Calculations on ordered Al₀.₅Ga₀.₅N in P3m1, No. 156 (+1.2% [11-20] uniaxial strain) with HSE yield a mean atomic volume of 11 Å^3/atom. Calculations on YCrFeCoC in Pmmm, No. 47 (-3% isotropic strain within the (001) plane) with GGA-PBEsol yield a mean atomic volume of 11 Å^3/atom. With r²SCAN, we obtain for HfFeRhAl in F-43m, No. 216 a mean atomic volume of 14 Å^3/atom. With GGA-PBEsol, we obtain for K₂HgSe₂ in C2/m, No. 12 a mean atomic volume of 37 Å^3/atom. Calculations on Ca₂Pd₂GaSn₃ in Cm, No. 8 with PET-OMat-S (machine-learned potential) yield a mean atomic volume of 23 Å^3/atom. Calculations on Fr₃RbCu₄ in Pmmm, No. 47 (+1% isotropic strain within the (001) plane) with PET-MAD-S 1.6 (machine-learned potential) yield a mean atomic volume of 41 Å^3/atom. With SevenNet-0 (machine-learned potential), we obtain for Sc₃VCo₄ in R-3m, No. 166 a mean atomic volume of 14 Å^3/atom. With MACE-MPA-0 (machine-learned potential), we obtain for Pt₂CuAl in P2/m, No. 10 a mean atomic volume of 14 Å^3/atom. With SevenNet-0 (machine-learned potential), we obtain for In2Ga3As2P3 in Imm2 a mean atomic volume of 24 Å^3/atom. Calculations on ordered Sn₁.₂₅Si₀.₇₅Pb in P3m1, No. 156 (+3% isotropic strain within the (11-20) plane) with GGA-PBEsol yield a mean atomic volume of 34 Å^3/atom. As measured, ZnS (4-layer polytype, P63mc) has a volume of 19.81 Å³/atom (diffraction). With PET-OMat-S+D3(BJ) (machine-learned potential), we obtain for zinc monosulfide in P3m1, No. 156 a mean atomic volume of 19 Å^3/atom. Calculations on YCrNi₆ in P4/mmm, No. 123 with PET-OMat-S (machine-learned potential) yield a mean atomic volume of 13 Å^3/atom. Measurements on MgS (Fm-3m) find a volume of 17.61 Å³/atom (diffraction). With r²SCAN, we obtain for NiAs-type MgS in P63/mmc a mean atomic volume of 18 Å^3/atom. As measured, SiSe2 (Ibam) has a volume of 28.25 Å³/atom (diffraction). Calculations on SiSe2 in P6322 with optB86b-vdW yield a mean atomic volume of 34 Å^3/atom. Calculations on Hg₃ZnS₂Te₂ in P3m1, No. 156 (-2.4% isotropic strain within the (0001) plane) with Stillinger-Weber (force field) yield a mean atomic volume of 27 Å^3/atom. With r²SCAN, we obtain for YTiF₆ in Fm-3m, No. 225 (-0.5% isotropic strain within the (110) plane) (remark: doubtful: the run may have ended in a false, metastable or unconverged electronic or spin state) a mean atomic volume of 18 Å^3/atom. In the lab, C4Cl6Ge2O4Ru (P21/c) at ambient pressure shows a volume of 22.58 Å³/atom (diffraction). Calculations on C₄Cl₆Ge₂O₄Ru in P2₁/c, No. 14 (at a pressure of 4 GPa) with optB88-vdW yield a mean atomic volume of 18 Å^3/atom. Calculations on Sc4ZnAuAg6 in I4mm with vdW-DF3-opt1 yield a mean atomic volume of 18 Å^3/atom. Calculations on Ti₃MoCoAl₅ in P4mm, No. 99 with PET-OMat-S (machine-learned potential) yield a mean atomic volume of 15 Å^3/atom. Calculations on molybdenum diphosphide in Cmc2₁, No. 36 (at a pressure of 3 GPa) with GGA-PBEsol yield a mean atomic volume of 14 Å^3/atom. With PET-OMAD-S (machine-learned potential), we obtain for AgZnIn₂ in R-3m, No. 166 a mean atomic volume of 20 Å^3/atom. Calculations on ZrPtAu₇ in Imm2, No. 44 with SevenNet-0 (machine-learned potential) yield a mean atomic volume of 18 Å^3/atom. With EAM (force field), we obtain for CoPt₇ in I4/mmm, No. 139 (+0.8% isotropic strain within the (001) plane) a mean atomic volume of 15 Å^3/atom. Calculations on HfMnC in P-62m, No. 189 with GGA-PBEsol yield a mean atomic volume of 11 Å^3/atom. Calculations on CaZnGa₃ in I-4m2, No. 119 with OFR2 yield a mean atomic volume of 19 Å^3/atom. With HSE, we obtain for Mn5Fe in Cm a mean atomic volume of 10 Å^3/atom. Calculations on Sr₄Zn₈SnGeSi₆ in I-42m, No. 121 (at a pressure of 2.5 GPa) with GGA-PBEsol yield a mean atomic volume of 19 Å^3/atom. In the lab, C10H20MgO12 (P-1) at ambient pressure shows a volume of 8.84 Å³/atom (296 K, diffraction). Calculations on C10H20MgO12 in P-1 (at 0.5 GPa) with rVV10 yield a mean atomic volume of 8 Å^3/atom. Measurements on AgGaS2 (I-42d) find a volume of 21.30 Å³/atom (diffraction). Calculations on silver gallium disulfide in P3m1, No. 156 with r²SCAN yield a mean atomic volume of 19 Å^3/atom. Calculations on XeC₂O₄F₂ in C2/m, No. 12 (at a pressure of 1.5 GPa) with rVV10 yield a mean atomic volume of 15 Å^3/atom. With r²SCAN, we obtain for HfZr₇B₄N₄ in Cm, No. 8 a mean atomic volume of 13 Å^3/atom. With r²SCAN, we obtain for ZnCu₂Al₃ in P4/mmm, No. 123 a mean atomic volume of 14 Å^3/atom.